Computed values

Calculations on the (11-20) surface of CuPt-ordered GaAlAs2 (R3m) (10.1 Å film) with PET-MAD-S 1.6 (machine-learned potential) yield a surface energy of 0.78 J/m2. Calculations on a carbon-for-nitrogen substitution (C_{N}) in w-BN (P63mc) (12.5% C) with PBE+D4 yield a calculated widest gap near the Fermi level of 4.157 eV and a calculated gap between filled and empty levels of 0.000 eV. In experiments on undoped BN (phase not stated), the band gap is 6.4 eV (300 K, indirect). With DFT-PBE, we obtain for a neutral H interstitial in Li4NI (R-3m) (24-atom cell) (remark: doubtful: the moment doesn't fit the electron count, so bands are partly filled on this k-mesh) a calculated widest gap near the Fermi level of 1.480 eV and a calculated gap between filled and empty levels of 0.000 eV. With DFT-PBE, we obtain for TiAl (P-6m2) a density of states within about 0.2 eV of the Fermi level of 1.208 states/eV per atom and a mean Fermi velocity of 3.007 10⁵ m/s. With PBEsol+D3(BJ), we obtain for CuSnO2 (P4mm) a density of states within about 0.2 eV of the Fermi level of 0.450 states/eV per atom and a mean Fermi velocity of 3.210 10⁵ m/s. Calculations on a neutral iron vacancy defect (Vac_{Fe}) in AgFeO2 (R-3m) (28-atom cell) with DFT-PBEsol yield a density of states within about 0.4 eV of the Fermi level of 0.564 states/eV per atom, a spin polarisation near the Fermi level of -77.58 %, a net spin moment of the cell of 9.103 μB and a largest spin moment on one atom of 1.246 μB. With DFT-PBEsol, we obtain for the (100) surface of BaNi2AsP (I4mm) (4.0 Å film) a density of states within about 0.2 eV of the Fermi level of 0.479 states/eV per atom. With DFT-PBEsol, we obtain for a carbon-for-phosphorus substitution (C_{P}) in InB2P2As (I-4m2) (1 in 10) a density of states within about 0.4 eV of the Fermi level of 0.130 states/eV per atom. With DFT-PBE, we obtain for MgO a calculated band gap of 4.75 eV. Measurements on it find a band gap of 7.8 eV. With PBE+D3(BJ), we obtain for the (10-10) surface plane of TlSe (P63/mmc) (9.0 Å film) a density of states within about 0.2 eV of the Fermi level of 0.545 states/eV per atom. With DFT-HSE06, we obtain for a neutral tellurium vacancy defect (Vac_{Te}) (site 4 of 4) in Mo2SSeTe2 (P3m1) (36-atom cell) a calculated widest gap near the Fermi level of 0.346 eV and a calculated gap between filled and empty levels of 0.346 eV. With r²SCAN+D3(BJ), we obtain for an antimony-for-sulfur substitution (Sb_{S}) (site 2 of 3) in WMo3S3Se5 (P3m1) (1 in 9) a lattice constant a of 3.264 Å, a lattice constant c of 25.60 Å, a mean distance from the doped site to its 3 nearest neighbours of 2.727 Å and a change in volume per atom of 1.110 %. Calculations on the (110) surface of Cu4OSe (P-43m) (9.9 Å film) with r²SCAN+rVV10 yield a surface energy of 0.45 J/m2. With DFT-PBEsol, we obtain for a neutral cadmium-on-tellurium antisite defect (Cd_{Te}) in PbCdTe2 (R-3m) (28-atom cell, from the pure elements) (remark: doubtful: it includes the strain energy of another functional's geometry) a formation energy of 1.54 eV. With DFT-r2SCAN, we obtain for the (11-20) surface of wurtzite InN (P63mc) (5.4 Å film) a surface energy of 1.57 J/m2. With Vashishta (force field), we obtain for the (001) surface of α-cristobalite SiO2 (P41212) (8.9 Å film) a surface energy of 0.32 J/m2. Measurements on SiO2 (amorphous) find a mean surface energy of 0.26 J/m² (296 K, total surface energy, anhydrous, heat of solution). Calculations on Ni4ZnCdO8 (I-4) with PET-OMat-S (machine-learned potential) yield a transverse speed of sound in a polycrystal of 2.815 km/s and an elastic Debye temperature of 425.2 K. With r²SCAN+D3(BJ), we obtain for an atomically thin sheet of As2Te3 (C2/m) (3 layers) (remark: doubtful) a hole mass (harmonic mean over directions) of 0.675 m_e. With DFT-PBEsol, we obtain for the (110) surface plane of Heusler MnCo2Sb (Fm-3m) (8.4 Å film) a density of states within about 0.2 eV of the Fermi level of 0.577 states/eV per atom, a spin polarisation near the Fermi level of 23.48 % and a largest spin moment on one atom of 3.605 μB. Calculations on a neutral Si vacancy (next to 6 Co, 1 Cr and 6 Si) in CrCo3Si4 (R3) (32-atom cell) with DFT-r2SCAN yield a density of states within about 0.4 eV of the Fermi level of 0.465 states/eV per atom, a spin polarisation near the Fermi level of -33.01 % and a largest spin moment on one atom of 2.249 μB. Calculations on the (100) surface plane of Ru3Ir (Imm2) (5.4 Å film) with DFT-PBE yield a density of states within about 0.2 eV of the Fermi level of 1.496 states/eV per atom. With MACE-MPA-0 (machine-learned potential), we obtain for a neutral carbon vacancy defect (Vac_{C}) (site 2 of 2) in Ge5SiC2 (P3m1) (32-atom cell, from the pure elements) a formation energy of -1.52 eV. Calculations on perovskite GdScO3 with DFT-r2SCAN yield a largest spin moment on one atom of 6.843 μB. Calculations on HfTiGeSi3 (C2) with DFT-r2SCAN yield a density of states within about 0.4 eV of the Fermi level of 0.326 states/eV per atom.